Q: What does PBEsol give for Mg$_3$Y$_3$CuSi$_2$ [P$\bar{6}$2m, no. 189] (remark: without LO-TO splitting)?
A: The ω$_{max}$(Γ) is 303 1/cm.

Task: estimate the SevenNet-l3i5 (machine-learned potential) result for Li2RbAs [Fm-3m] (remark: without LO-TO splitting).
Answer: ω$_{max}$(Γ) 208 1/cm

Q: What does r²SCAN give for Sc$_3$Co$_2$Ga [P4/mmm, no. 123] (remark: without LO-TO splitting)?
A: The ω$_{max}$(Γ) is 278 1/cm.

Task: estimate the PET-MAD-S 1.6 (machine-learned potential) result for Na$_2$GaI$_3$ [Immm, no. 71] (remark: without LO-TO splitting).
Answer: ω$_{max}$(Γ) 140 1/cm

Q: What does PBEsol give for WNi$_4$ [I4/m, no. 87] (uniaxial [110] strain of +1.2%) (remark: without LO-TO splitting)?
A: The ω$_{max}$(Γ) is 271 1/cm.

Task: estimate the SevenNet-l3i5 (machine-learned potential) result for SrMgGaAl2 [Imm2] (remark: without LO-TO splitting).
Answer: ω$_{max}$(Γ) 268 1/cm

Task: estimate the HSE06 result for AgZnPO4 [I-4] (remark: without LO-TO splitting).
Answer: ω$_{max}$(Γ) 1035 1/cm

Task: estimate the PET-OMAD-S (machine-learned potential) result for Y$_2$ZrN$_3$ [P$\bar{3}$m1, no. 164] (remark: without LO-TO splitting).
Answer: ω$_{max}$(Γ) 509 1/cm

Q: What does LDA give for LiNbPtHg [F$\bar{4}$3m, no. 216] (remark: without LO-TO splitting)?
A: The ω$_{max}$(Γ) is 403 1/cm.

Task: estimate the r²SCAN result for TiNiGa [P$\bar{6}$2m, no. 189] ((10$\bar{1}$0) biaxial strain, ε = -0.5%) (remark: without LO-TO splitting).
Answer: ω$_{max}$(Γ) 274 1/cm

Task: estimate the PBEsol result for LaYOs$_2$Ge$_2$Si$_4$ [Amm2, no. 38] (remark: without LO-TO splitting).
Answer: ω$_{max}$(Γ) 459 1/cm

In the lab, NbTe2 (monoclinic distorted 1T, C2/m) shows a highest zone-centre phonon of 254.1 cm⁻¹ (Raman spectroscopy).
Q: What does rVV10 give for 1T-NbTe$_2$ (remark: without LO-TO splitting)?
A: The ω$_{max}$(Γ) is 244 1/cm.

Task: estimate the rVV10 result for ordered VS$_{0.5}$SeTe$_{0.5}$ [P3m1, no. 156] (remark: without LO-TO splitting).
Answer: ω$_{max}$(Γ) 319 1/cm

Q: What does HSE12s give for GeSiC [P$\bar{3}$m1, no. 164] (remark: without LO-TO splitting)?
A: The ω$_{max}$(Γ) is 950 1/cm.

Task: estimate the HSE06 result for BaZnTe2O7 [Ama2] (-3% biaxial strain in the (001) plane, other dimensions held) (remark: without LO-TO splitting).
Answer: ω$_{max}$(Γ) 846 1/cm

Task: estimate the vdW-DF-C09 result for Co$_2$N [Pnnm, no. 58] (under +5.4% shear between [001] and [100]) (remark: without LO-TO splitting).
Answer: ω$_{max}$(Γ) 639 1/cm